At the PET-MAD-S 1.6 (machine-learned potential) level, S substituting for P in NiAs-type AlP in P63/mmc (1 in 24) shows a substitution energy of -1.49 eV.
According to MS-PBEl, a neutral Cu-on-Ca antisite (15-fold site) in Ca3Cu8Ga3 in P-1 (28-atom cell) has a density of states within about 0.4 eV of the Fermi level of 0.374 states/eV per atom.
At the HISS level, Nb3In in P4/mmm, no. 123 shows a volume of 18.6 Å³ per atom. Experimentally, Nb3In (Pm-3n) has a volume of 18.64 Å³/atom (diffraction).
At the PET-OMat-S (machine-learned potential) level, CoCu2Al in C2/m shows a formation energy of -0.14 eV per atom.
At the MACE-MPA-0 (machine-learned potential) level, FeCo6Pd2 in C2/m, no. 12 shows a bulk modulus of 174 GPa.
At the DFT-LDA level, Li3MnPt4Sn4 in P-43m (remark: not the ground state; doubtful: it includes the strain energy of another functional's geometry) shows a formation energy of -0.45 eV per atom.
At the r²SCAN level, a Li-on-Ag substitution (Li(Ag)) (site 6 of 6) in Ag2Cu in P3m1, no. 156 (1 of 24 replaced) shows a density of states within about 0.4 eV of the Fermi level of 0.264 states/eV per atom.
According to DD-r2SCANH, a neutral Cs monovacancy (V(Cs)) (12-fold site) in Cs2CO3 (cesium carbonate) in P2_1/c, no. 14 (supercell size: 24 atoms) (remark: doubtful) has a net spin moment of the cell of 1 μB.
At the r²SCAN level, a neutral Ti monovacancy (V(Ti)) (site 2 of 3) in Ti4CoCu3 in I4mm, no. 107 (32-site supercell, all Δμ = 0 relative to the elemental phases) shows a formation energy of 2.53 eV.
According to r²SCAN, a neutral Pd vacancy in Pt2PdAl in P4/mbm (32-atom cell) has a mean outward shift of the defect site's first shell of neighbours of -0.062 Å and a largest shift of a host atom of 0.131 Å.
According to r²SCAN, neutral O in an interstitial position (O(i)) in Y2Pt8P in Cm, no. 8 (33-site supercell, all Δμ = 0 relative to the elemental phases) has a formation energy of -1.62 eV.
At the r²SCAN level, zinc-blende beryllium polonide shows a shear modulus (Hill average) of 34.50 GPa, a Young's modulus (Hill average) of 84.35 GPa, an elastic constant C11 of 84.11 GPa, an elastic constant C12 of 33.87 GPa, an elastic constant C44 of 42.68 GPa and a Poisson's ratio (Hill average) of 0.222.